hybrid DFT (HSE06) predicts that Nb2Ti3Ir (R-3m) has a C33 of 346.1 GPa, a C44 of 100.4 GPa, a polycrystalline Poisson's ratio ν (Hill average) of 0.285, a polycrystalline longitudinal elastic wave velocity v_l of 5.949 km/s, a polycrystalline shear wave velocity of 3.261 km/s and a θ_D^el of 423.0 K. hybrid DFT (HSE06) predicts that tetragonal In2SbS (P4/mmm, #123) has a C33 of 116.1 GPa, a C44 of 26.22 GPa, a polycrystalline Poisson's ratio ν (Hill average) of 0.276, a polycrystalline longitudinal elastic wave velocity v_l of 4.067 km/s, a polycrystalline shear wave velocity of 2.263 km/s and a θ_D^el of 256.0 K. Measurements on Na (P63/mmc) find a Debye temperature of 159 K (hcp, calorimetric, low-temperature limit). Measurements on Na (Im-3m) find a Poisson's ratio of 0.315 and a transverse speed of sound of 1620 m/s (at 12 MHz). Measurements on Na (bcc, Im-3m) find a longitudinal speed of sound of 3310 m/s, or 3.31 km/s. DFT (PBEsol) predicts that hexagonal sodium (P63/mmc, #194) has a C33 of 14.26 GPa, a C44 of 2.84 GPa, a polycrystalline Poisson's ratio ν (Hill average) of 0.347, a polycrystalline longitudinal elastic wave velocity v_l of 3.330 km/s, a polycrystalline shear wave velocity of 1.614 km/s and a θ_D^el of 163.1 K. DFT (PBEsol) gives trigonal Zn2ZrLaSb2 (P-3m1, #164) a C33 of 66.37 GPa, a C44 of 51.37 GPa, an isotropically averaged Drude plasma energy of 3.732 eV, a basal-plane Drude plasma energy ħω_p of 3.802 eV, a ħω_p,c of 3.587 eV and a bulk resistivity × MFP, directional mean of 16.39 10⁻¹⁶ Ω m². DFT (PBEsol) predicts that TiVAs (P4/nmm) has a C33 of 237.4 GPa, a C44 of 68.42 GPa, an isotropically averaged Drude plasma energy of 3.061 eV, a basal-plane Drude plasma energy ħω_p of 3.430 eV, a ħω_p,c of 2.141 eV and a bulk resistivity × MFP, directional mean of 18.75 10⁻¹⁶ Ω m². Measurements on Te (P3221) at ambient pressure find a transverse speed of sound of 1.41 km/s (polycrystal, 98% dense, ultrasonic pulse-echo). Measurements on Te (hexagonal, P3121) at ambient pressure find a Poisson's ratio of 0.33 and a longitudinal speed of sound of 2610 m/s (293 K). Measurements on Te (trigonal, P3121) at ambient pressure find a C33 of 72.2 GPa (single crystal), a C44 of 31.4 GPa (adiabatic) and a Debye temperature of 153 K. DFT (r2SCAN) gives trigonal tellurium (P3121, #152) (external pressure of 0.5 GPa) a C33 of 67.61 GPa, a C44 of 28.82 GPa, a polycrystalline Poisson's ratio ν (Hill average) of 0.228, a polycrystalline longitudinal elastic wave velocity v_l of 2.559 km/s, a polycrystalline shear wave velocity of 1.518 km/s and a θ_D^el of 153.1 K. DFT (PBEsol) predicts that tetragonal HfCo2Si2 (I4/mmm, #139) has a C33 of 356.6 GPa, a C44 of 120.5 GPa, a polycrystalline Poisson's ratio ν (Hill average) of 0.267, a polycrystalline longitudinal elastic wave velocity v_l of 6.308 km/s, a polycrystalline shear wave velocity of 3.559 km/s and a θ_D^el of 501.8 K. DFT (PBEsol) gives tetragonal MoZrN (P4/nmm, #129) a C33 of 480.1 GPa, a C44 of 114.5 GPa, a polycrystalline Poisson's ratio ν (Hill average) of 0.268, a polycrystalline longitudinal elastic wave velocity v_l of 7.338 km/s, a polycrystalline shear wave velocity of 4.130 km/s and a θ_D^el of 579.2 K. DFT (PBEsol) predicts that rhombohedral NiCoY2Se6 (R-3, #148) has a C33 of 100.4 GPa, a C44 of 23.60 GPa, a highest Γ-point phonon frequency of the simulation cell of 223.2 1/cm, a polycrystalline Poisson's ratio ν (Hill average) of 0.355, a polycrystalline longitudinal elastic wave velocity v_l of 4.504 km/s and a polycrystalline shear wave velocity of 2.135 km/s. DFT (PBEsol) gives tetragonal ZnMgSr2N (P4/mmm, #123) a C33 of 99.81 GPa, a C44 of 28.74 GPa, an isotropically averaged Drude plasma energy of 3.311 eV, a basal-plane Drude plasma energy ħω_p of 3.373 eV, a ħω_p,c of 3.183 eV and a bulk resistivity × MFP, directional mean of 18.41 10⁻¹⁶ Ω m². hybrid DFT (HSE06) predicts that hexagonal Y2MgB6 (P6/mmm, #191) has a C33 of 362.2 GPa, a C44 of 137.2 GPa, a polycrystalline Poisson's ratio ν (Hill average) of 0.139, a polycrystalline longitudinal elastic wave velocity v_l of 9.276 km/s, a polycrystalline shear wave velocity of 6.006 km/s and a θ_D^el of 874.3 K. DFT (r2SCAN) gives tetragonal Ta2Ge (I4/mcm, #140) a C33 of 281.1 GPa, a C44 of 120.5 GPa, a polycrystalline Poisson's ratio ν (Hill average) of 0.306, a polycrystalline longitudinal elastic wave velocity v_l of 4.887 km/s, a polycrystalline shear wave velocity of 2.586 km/s and a θ_D^el of 336.2 K.